Compound, Space group, Theory, Result, experiment
InP, -, optB86b-vdW, enthalpy of formation -0.20 eV atom⁻¹, formation enthalpy -88.7 kJ/mol (298 K)
InMnCu₂, Fm3̄m, optB88-vdW, lattice parameter along the a axis 6.192 Å, a = 6.21 Å (L2_1 Heusler)
perovskite MnNaF₃, -, rev-vdW-DF2, compression modulus 63 GPa, -
orpiment (As₂S₃), -, HSEsol, cell volume per atom 23.6 Å³ per atom, volume 23.38 Å³/atom (diffraction)
alpha-ThC₂, C2/c, DFT-HSE06, enthalpy of formation -0.30 eV atom⁻¹, "formation enthalpy -122.2 kJ/mol, or -0.4222 eV/atom (monoclinic, 298 K)"
MgO, -, revPBE, longitudinal sound speed 9.22 km/s; shear wave velocity 5.72 km/s; Debye temperature (ΘD) 870 K, "longitudinal speed of sound 9.68 km/s (periclase), transverse speed of sound 5.964 km/s (periclase, polycrystal, 307.6 K), Debye temperature 945 K (300 K, from elastic constants)"
Nb₂Cs₃AsSe₁₁, Cc, revTPSS, cell volume per atom 32.7 Å³ per atom, volume 31.08 Å³/atom (diffraction)
AlPrO₃, R3̄c, BLYP, elastic stiffness coefficient c33 367 GPa; elastic stiffness coefficient c44 104 GPa; elastic stiffness coefficient c66 111 GPa, -
InCl₃, C2/m, MS2, cell volume per atom 28.9 Å³ per atom, -
CrSb2, Pnnm, DFT-PBEsol, calculated VBM–CBM gap 0.06 eV, "band gap 0.16 eV (300 to 550 K, thermal gap, resistivity versus temperature)"
ottemannite Sn₂S₃, -, DFT-HSE06, cell volume per atom 25.3 Å³ per atom, volume 23.34 Å³/atom (diffraction)
L21 TiRu₂Si, -, BLYP, calculated VBM–CBM gap 0.00 eV, band gap 0.24 eV (polycrystal)